Task: estimate the HSE06 result for an ordered PbSe₀.₈Te₀.₂(001) slab [I4/mmm, #139] (15.4 Å thick layer).
Answer: average nearest-neighbor distance ⟨d_NN⟩ 2.933 angstrom, distance between the top and bottom atomic planes of the slab 12.45 angstrom and closest atom–atom distance 2.878 angstrom

Task: estimate the PBEsol result for a Sc₂Ge₂Te₅(010) slab [Cm, #8] (11.7 Å thick layer).
Answer: calculated minimum vertical band gap 0.973 eV

Q: What does r2SCAN+D3(BJ) give for a Ti₄SbN₂S(11-20) slab [P-6m2, #187] (7.9 Å thick layer)?
A: The electronic density of states near the Fermi level (within about 0.2 eV) is 0.506 states/eV per atom.

Task: estimate the HSE06 result for Si₇C₅Ge₂ [Imm2, #44].
Answer: electronic density of states near the Fermi level (within about 0.4 eV) 0.089 states/eV per atom

Q: What does HSE12s+SOC give for NbW₃ [Fm-3m, #225]?
A: The calculated energy gap is 0.00 eV.

Task: estimate the r2SCAN result for neutral Ta on the Zr site in ZrTa₂N₄ [Cmcm, #63] (supercell size: 42 atoms).
Answer: electronic density of states near the Fermi level (within about 0.4 eV) 0.297 states/eV per atom

Task: estimate the BLYP result for a neutral K vacancy (next to 4 F and 2 H) in K3H2F [I4/mmm] (30-atom cell).
Answer: total spin moment per cell 1 μB and largest local magnetic moment (spin contribution) 0.068 μB

Task: estimate the r2SCAN+D3(BJ) result for NbMo₄SSe₉ [Cm, #8].
Answer: formation energy -0.83 eV per atom

Task: estimate the r2SCAN result for the (010) surface of Zr2VN3 [Immm] (8.9 Å film).
Answer: calculated energy gap 0.00 eV

Task: estimate the PBEsol+SOC result for a rock-salt gadolinium phosphide(110) slab (10.0 Å thick layer).
Answer: workfunction 3.67 eV

Task: estimate the r2SCAN result for a (10-11)-oriented surface of magnesium hafnate (MgHfO₃) [R-3, #148] (8.7 Å thick layer).
Answer: ionisation energy 6.57 eV

Task: estimate the r2SCAN result for Ca incorporated on the Mg sublattice in Mg₂Pt₆B [Fm-3m, #225] (substituted fraction x = 1/8).
Answer: energy of substitution -0.43 eV

Q: What does PBEsol give for an Au₂SnBi(100) slab [Pmmn, #59] (6.6 Å thick layer)?
A: The workfunction is 4.50 eV.

Experimentally, undoped BaTiO3 (tetragonal, P4mm) has a band gap of 3.3 eV.
Q: What does HSE06 give for Pd incorporated on the Ti sublattice (site 1 of 2) in barium titanate (BaTiO₃) [C222₁, #20] (substituted fraction x = 1/6)?
A: The calculated maximum bandgap in the neighbourhood of the Fermi energy is 3.095 eV and the calculated HOMO-LUMO energy gap ΔE_HL is 3.095 eV.

Q: What does r2SCAN+rVV10 give for Ga₅BN₆ [P-62m, #189]?
A: The volume per atom is 12.4 A^3/atom.

Task: estimate the HISS result for Sc₄AuSe₃ [P2/c, #13].
Answer: electronic density of states near the Fermi level (within about 0.4 eV) 0.370 states/eV per atom

Task: estimate the MACE-MPA-0 (machine-learned potential) result for VRuRh₄ [P2/m, #10].
Answer: bulk modulus B_0 267 GPa

Q: What does r2SCAN give for Cs incorporated on the K sublattice (12-fold site) in K₃CrO₈ [I-42m, #121] (substituted fraction x = 1/6)?
A: The total spin moment per cell is 2 μB and the largest local magnetic moment (spin contribution) is 1.121 μB.

Q: What does HSE06 give for a neutral O vacancy defect (site 1 of 4) in SrGa₂B₂O₇ [Cmcm, #63] (supercell size: 48 atoms)?
A: The mean outward displacement of first-shell atoms from the defect site is -0.294 angstrom and the largest displacement of a host atom is 0.613 angstrom.

Q: What does WC give for a neutral Se vacancy defect (site 2 of 2) in ordered CdS₀.₅Se₀.₅ [P-1, #2] (supercell size: 36 atoms, reference: pure elements) (remark: doubtful: it includes the strain energy of another functional's geometry)?
A: The formation energy E_f is 1.76 eV.

As measured, YTaO4 (P2/c) has an optical gap of 5.1 eV (at an unstated temperature, from absorption and luminescence, on a powder).
Q: What does DD-RSH-CAM give for Sn incorporated on the Y sublattice in M'-yttrium tantalate [P2/c, #13] (substituted fraction x = 1/4) (remark: doubtful: the run may have ended in a false, metastable or unconverged electronic or spin state)?
A: The calculated maximum bandgap in the neighbourhood of the Fermi energy is 3.539 eV and the calculated HOMO-LUMO energy gap ΔE_HL is 0.000 eV.

Q: What does HSE06 give for S incorporated on the Si sublattice in hexagonal tungsten disilicide [P6₂22, #180] (doped with 5.56% sulfur)?
A: The calculated HOMO-LUMO energy gap ΔE_HL is 0.000 eV.

Task: estimate the HSE06 result for RbAgO₂ [C2/c, #15].
Answer: volume per atom 22.3 A^3/atom

Task: estimate the HSE06 result for a neutral Al vacancy defect (next to 9 Al and 3 Ni) in NiCuAl₂ [Cm, #8] (supercell size: 36 atoms, reference: pure elements) (remark: doubtful: it includes the strain energy of another functional's geometry).
Answer: formation energy E_f 1.49 eV